Calculations on Li$_{4}$Si$_{3}$(BF$_{4}$)$_{4}$F$_{12}$ (space group I$\bar{4}$3m, No. 217) with DFT-r2SCAN yield an electronic contribution to the dielectric constant from r2SCAN of 1.66.
With DFT-r2SCAN, we obtain for BeO (space group Fdd2, No. 43) an electronic contribution to the dielectric constant from r2SCAN of 2.96. Measurements on BeO (P63mc) find an electronic permittivity of 2.93 (infrared Lorentz oscillator parameter).
Calculations on NaInS$_{2}$ (space group R$\bar{3}$m, No. 166) with DFT-r2SCAN yield an electronic contribution to the dielectric constant from r2SCAN of 5.31.
With DFT-r2SCAN, we obtain for Rb2PdSe2 (space group Immm) an electronic contribution to the dielectric constant from r2SCAN of 5.71.
Calculations on Ca$_{2}$SnS$_{4}$ (space group Cmmm, No. 65) with DFT-r2SCAN yield an electronic contribution to the dielectric constant from r2SCAN of 4.93.
Calculations on NaCaBiO$_{4}$ (space group P4$_{1}$22, No. 91) with DFT-r2SCAN yield an electronic contribution to the dielectric constant from r2SCAN of 3.43.
With DFT-r2SCAN, we obtain for TlPbI$_{3}$ (space group Cmcm, No. 63) an electronic contribution to the dielectric constant from r2SCAN of 6.15.
Calculations on KClO$_{3}$ (space group P$\bar{6}$, No. 174) with DFT-r2SCAN yield an electronic contribution to the dielectric constant from r2SCAN of 1.89.
With DFT-r2SCAN, we obtain for AlF3 (space group Fd-3m) an electronic contribution to the dielectric constant from r2SCAN of 1.69.
Calculations on Ga$_{2}$O$_{3}$ (space group Immm, No. 71) with DFT-r2SCAN yield an electronic contribution to the dielectric constant from r2SCAN of 3.89. Experiment gives Ga2O3 (β, C2/m) an electronic permittivity of 3.53.
Calculations on AlPO$_{4}$ (space group Pnma, No. 62) with DFT-r2SCAN yield an electronic contribution to the dielectric constant from r2SCAN of 2.72. As measured, AlPO4 (P3221) has an electronic permittivity of 2.32 (in the basal plane, optical value quoted from Weber's handbook).
With DFT-r2SCAN, we obtain for AlGeSiTe (space group P$\bar{3}$m1, No. 164) an electronic contribution to the dielectric constant from r2SCAN of 9.32.
With DFT-r2SCAN, we obtain for clinopyroxene MgGeO3 (space group C2/c) an electronic contribution to the dielectric constant from r2SCAN of 3.17.
Calculations on Mg2NbN3 (space group Amm2) with DFT-r2SCAN yield an electronic contribution to the dielectric constant from r2SCAN of 4.14.
Calculations on zinc-blende CdSe (space group F-43m) with DFT-r2SCAN yield an electronic contribution to the dielectric constant from r2SCAN of 6.53. In the lab, CdSe (P63mc) shows an electronic permittivity of 6.4.
Calculations on Ca$_{3}$Sc$_{2}$Si$_{3}$O$_{12}$ (space group Ia$\bar{3}$d, No. 230) with DFT-r2SCAN yield an electronic contribution to the dielectric constant from r2SCAN of 3.33.